Within HSE06@PBE, marcasite-type ruthenium diarsenide is found to have a calculated band gap of 0.9 eV. Measurements on it find an optical gap of 0.8 eV (300 K, direct, approximate).

Within DFT (PBE), In2GaBP4 [Pm, monoclinic] (+4.5% shear deformation between [010] and [001]) is found to have a calculated band gap of 0.2 eV.

MnMgO2 [C2/m, monoclinic] was studied in r2SCAN meta-GGA, where its calculated band gap equals 2.2 eV.

Within HSE06@PBE, HfSi3O8 [C2/m] (on the lattice of GeSi3O8) is found to have a calculated band gap of 5.7 eV.

Within DFT (PBE), NiAsTe [Immm, orthorhombic] is found to have a calculated band gap of 0.0 eV.

Within SCAN, lithium monoboride [P6_3/mmc, hexagonal] (+6.75% shear deformation between [0001] and [1-100]) is found to have a calculated band gap of 0.0 eV.

Within r2SCAN meta-GGA, dihafnium sulfide [P6_3/mmc, hexagonal] is found to have a calculated band gap of 0.0 eV.

Within DFT (PBEsol), NbWSrKO6 [F-43m, cubic] is found to have a calculated band gap of 0.0 eV.

ordered Ge0.5Si0.5O2 [P-3m1, trigonal] (at 2 gigapascals) was studied in HSE06@PBE, where its calculated band gap equals 5.8 eV.

ZnTe [P63/mmc] was studied in DFT-LDA, where its calculated band gap equals 0.0 eV. In the lab, ZnTe (F-43m) shows a band gap of 2.26 eV.

BST50 [R3m, rhombohedral] was studied in GW (G0W0 from PBE), where its calculated band gap equals 3.5 eV. Experimentally, BaSrTi2O6 (alloy, Pm-3m) has a band gap of 3.46 eV (film, optical absorption edge).

Within HSEsol, Zn3Cd2S3Se2 [R3m, rhombohedral] is found to have a calculated band gap of 2.2 eV.